First-principles data

BEEF-vdW predicts that Ag1 Al1 Li1 Sc1 in F-43m has an atomic volume of 17.3 Å^3/atom.
HSE gives hexagonal ZnTe in P6_3mc (uniaxial [11-20] strain of +1%) an atomic volume of 29.1 Å^3/atom. Measurements on unstrained ZnTe (P63mc) find a volume of 27.59 Å³/atom (diffraction).